DFT results

LDA predicts that triclinic Al1 As2 Ga1 In1 Sb1 (P1) (remark: doubtful: the gap is so narrow that the bands may be crossed or inverted) has a calculated band gap of 0.1 eV.
PET-MAD-S 1.6 (machine-learned potential) gives the (10$\bar{1}$0) facet of trigonal Ag3 Mg4 Rh2 (P$\bar{3}$m1) (11.5 Å thick film) a surface energy of 1.5 J/m2.
HSE06 predicts that orthorhombic Al3 As2 Ga1 P2 (Cmm2) has a calculated widest gap near the Fermi level of 1.948 eV and a calculated gap between filled and empty levels of 1.948 eV.
r2SCAN predicts that tetragonal Ni4 P2 Y1 (P4$_{2}$/mnm) has a lattice constant a of 7.065 Å, a lattice constant c of 3.567 Å, a density of 7.192 g/cm³, a mean distance to the nearest neighbour of 2.362 Å and a shortest distance between two atoms of 2.291 Å.
LDA gives cubic Ir1 Ta3 (Pm$\bar{3}$n) a density of states within about 0.4 eV of the Fermi level of 0.582 states/eV per atom.
vdW-DF3-opt2 gives the (100) facet of orthorhombic Ba1 Pd2 Sr2 (Cmc2$_{1}$) (4.5 Å thick film) a work function of 2.4 eV.
LDA gives the (001) surface of AgSn2Bi (Cmcm) (8.5 Å film) a density of states within about 0.2 eV of the Fermi level of 0.557 states/eV per atom.
AM05 predicts that In replacing Au (In$_{Au}$) in tetragonal Au2 Cr1 Pd9 (P4/mmm) (substituted fraction x = 1/4) (remark: not the ground state) has a spin polarisation near the Fermi level of 21.66 % and a largest spin moment on one atom of 3.031 μB.
SevenNet-l3i5 (machine-learned potential) gives the (110) surface of Sr2AgZn (P4/mmm) (10.9 Å film) a surface energy of 0.3 J/m2.
r2SCAN predicts that the (100) surface of BaFeRhAs2 (I-4m2) (7.9 Å film) has a work function of 3.6 eV.
PBEsol predicts that orthorhombic Cs3 O2 S2 V1 (Imm2) has a mean electron mass of 1.71 m_e.
MACE-MPA-0 (machine-learned potential) gives orthorhombic Ag1 S3 Ta1 (Cmcm) a volume of 19 Å³/atom. Measurements on Ag1 S3 Ta1 (Cmcm) find a volume of 18.39 Å³/atom (diffraction).
PBEsol predicts that the (010) facet of orthorhombic Au1 Pd5 (Cmmm) (11.7 Å thick film) has a density of states within about 0.2 eV of the Fermi level of 1.742 states/eV per atom.
PBEsol predicts that monoclinic Cd2 Mg1 Se3 (Cc) has a hole mass (harmonic mean over directions) of 0.277 m_e.
r2SCAN gives the (010) surface of NiAgSe3 (C2/m) (11.6 Å film) a surface energy of 0.8 J/m2.
HSE06 predicts that Ir2Rh3Ni2 (P-1) has a volume of 13 Å³/atom.